DFT results

According to HSE06+D3, C₁₁H₁₅BF₂ [P1̄] has a theoretical Eg (direct) of 4.48 eV, a mass density of 1.31 g/cm3 and an E_compound − E_competing phases of 70 meV/atom.
As measured, LiNbO3 (R3c) has a smallest direct gap of 4.12 eV (optical absorption). At the HSE06 level, ilmenite-type LiNbO3 [R-3] shows a theoretical Eg (direct) of 5.50 eV.
According to HSE06, Mg2Cd3TeS4 [C2] has a theoretical Eg (direct) of 2.60 eV and a theoretical Eg^SOC of 2.50 eV.
At the HSE06 level, Y₃AlO₆ [Cmc2₁] shows a theoretical Eg (direct) of 6.22 eV.
At the r2SCAN level, TiVO3 [R3c] shows a theoretical Eg (direct) of 0.84 eV.
According to HSE06, Ba₂MgB₆O₁₂ [R3̄] has a theoretical Eg (direct) of 7.55 eV.
At the r2SCAN level, KBaAlH6 [Pnma] shows a theoretical Eg (direct) of 3.44 eV.
In experiments on MgWO4 (P2/c), the band gap is 4.06 eV (wolframite, direct, optical absorption). At the r²SCAN+U level, wolframite-type MgWO4 [P2/c] shows a theoretical Eg (direct) of 4.04 eV.
At the HSE06 level, TlSbTe2 [R-3m] shows a theoretical Eg (direct) of 0.42 eV.
Experiment gives ZrSe2 (P-3m1) a smallest direct gap of 1.61 eV and a band gap of 1.1 eV (1T). At the HSE06 level, 1T-ZrSe2 [P-3m1] shows a theoretical Eg (direct) of 1.88 eV and a theoretical Eg^SOC of 0.93 eV.
According to HSE06, Bi₂O₂(SO₃) [P1] has a theoretical Eg (direct) of 3.92 eV.
Measurements on Cs2O (R-3m) find a smallest direct gap of 2.2 eV (powder, 4.2 K, optical absorption) and a density of 4.65 g/cm³. According to HSE06, Cs2O [R-3m] has a theoretical Eg (direct) of 2.13 eV and a mass density of 4.14 g/cm3.
At the HSE06 level, Cs₃SiF₇ [P4/mbm] shows a theoretical Eg (direct) of 7.89 eV.
According to HSE06, Mg₂NbN₃ [C2/c] has a theoretical Eg (direct) of 3.01 eV and a theoretical Eg^SOC of 2.30 eV.
According to HSE06, Al₂SiTe [I4̄2d] has a theoretical Eg (direct) of 1.59 eV and a theoretical Eg^SOC of 1.47 eV.
At the HSE06 level, LiBaN [P4₂/mmc] shows a theoretical Eg (direct) of 0.52 eV and a theoretical Eg^SOC of 0.30 eV.
At the HSE06 level, MgHgS₂ [Pmn2₁] shows a theoretical Eg (direct) of 1.92 eV.
At the r²SCAN+U level, FeSbO4 [I41md] shows a theoretical Eg (direct) of 2.01 eV.
According to HSE06, CsBaI₃ [Pnma] has a theoretical Eg (direct) of 4.74 eV.
According to HSE06, K₂HgSnS₄ [I4̄2m] has a theoretical Eg (direct) of 2.93 eV and a theoretical Eg^SOC of 2.91 eV.
According to HSE06, CHCl3 [Pnma] has a theoretical Eg (direct) of 6.23 eV.
At the HSE06 level, K2SnAs2Se6 [P-3] shows a theoretical Eg (direct) of 1.65 eV.
According to HSE06, MgHgTe₂ [Pmn2₁] has a theoretical Eg (direct) of 1.37 eV.
According to HSE06, YScO₃ [Pnma] has a theoretical Eg (direct) of 6.33 eV.
According to HSE06, AgTaF₆ [R3̄] has a theoretical Eg (direct) of 5.46 eV.
According to HSE06, CaTiN₂ [I4₁/amd] has a theoretical Eg (direct) of 0.39 eV.
According to HSE06, HfSn₂O₆ [P4₂/mnm] has a theoretical Eg (direct) of 4.15 eV and a theoretical Eg^SOC of 4.15 eV.
According to HSE06, AgZnGaS₃ [Cm] has a theoretical Eg (direct) of 2.03 eV.
Experimentally, Sb2O3 (orthorhombic, Pccn) has an optical gap of 3.3 eV. At the HSE06 level, Sb2O3 [Fd-3m] shows a theoretical Eg (direct) of 4.35 eV.
According to HSE06, BaSr₂Sb₂O₈ [R3̄m] has a theoretical Eg (direct) of 4.45 eV.
At the HSE06 level, Cs₃AgF₆ [I4/mmm] shows a theoretical Eg (direct) of 2.19 eV.
According to HSE06, CrVO4-type InPO4 [Cmcm] has a theoretical Eg (direct) of 4.75 eV.